Simulation summary

At the DFT-PBE level, orthorhombic HfNiSi2 (space group No. 31) (+1.5% strain applied along the [100] axis) shows an atomic volume of 14.3 Å³ per atom.
At the DFT-PBEsol level, wurtzite ZnSe (space group P63mc) (remark: without LO-TO splitting) shows a highest optical phonon frequency at Γ of 214 cm-1. In the lab, ZnSe (zinc blende, F-43m) shows a highest zone-centre phonon of 205 cm⁻¹ (powder, 300 K, Raman scattering).